{"formula": "B11 ZrAg", "sg": "P4/nmm", "xc": "r²SCAN0", "lattice parameter a [Å]": 3.483, "c lattice constant [Å]": 6.577, "experiment": "a = 3.471, c = 6.603 Å (B11)"}
{"formula": "cubic HgF2", "sg": "Fm-3m", "xc": "HSE06", "theoretical minimum direct energy gap [eV]": 2.89}
{"formula": "orthorhombic BaFeF4", "sg": "Cmc21", "xc": "r²SCANh", "theoretical minimum direct energy gap [eV]": 3.09}
{"formula": "orthorhombic LiGaO2", "sg": "Pna21", "xc": "r²SCANh", "electronic contribution to the dielectric constant": 3.01, "experiment": "electronic permittivity = 3.05 (along a)"}